Computed values

| formula | symmetry | case | theory | atomic volume [Å³ per atom] | experiment |
|---|---|---|---|---|---|
| MoSi8TiW2 | Pmmm | - | PET-OMat-S (machine-learned potential) | 13.7 | - |
| Ag2GeHgSe2Te2 | Fmm2 | - | SG4 | 28.5 | - |
| Cd5SSe3Te | R3m | -2.4% uniaxial strain along [11-20] | DFT (LDA) | 27.1 | - |
| Ba2MoO4 | I4/mmm | - | DFT (r2SCAN) | 15.5 | - |
| AcRbS2 | P63/mmc | - | DFT (r2SCAN) | 33.1 | - |
| K5AuO2S | P4/mmm | - | DFT (r2SCAN) | 27.5 | - |
| Al3NbO7 | Cmcm | - | r²SCAN+D3(BJ)-ATM | 12.3 | - |
| Au3Sn | Pmmn | - | MS-B86bl | 18.6 | - |
| F6MnNi | R-3 | - | PET-OMat-S (machine-learned potential) | 12.3 | - |
| Nb2Mo3Si | Cmmm | - | HISS | 15.6 | - |
| AgCuSe2SiTe2Zn | P1 | - | HISS | 25.4 | - |
| rock-salt NTi | - | (111) in-plane biaxial strain of +1.2% | MEAM (force field) | 9.7 | unstrained NTi (Fm-3m): volume = 9.49 Å³/atom (diffraction) |
| MoO6RbTe | P312 | [0001] axis strained uniaxially by +1% | DFT (r2SCAN) | 17.0 | - |
| AuBa2Sb | R-3m | - | DFT (r2SCAN) | 35.3 | - |
| D022 Al3V | - | (110) in-plane biaxial strain of -0.5% | hybrid DFT (HSE06) | 14.2 | - |
| Cu6TaVS8 | P-4m2 | - | hybrid DFT (HSE06) | 20.9 | - |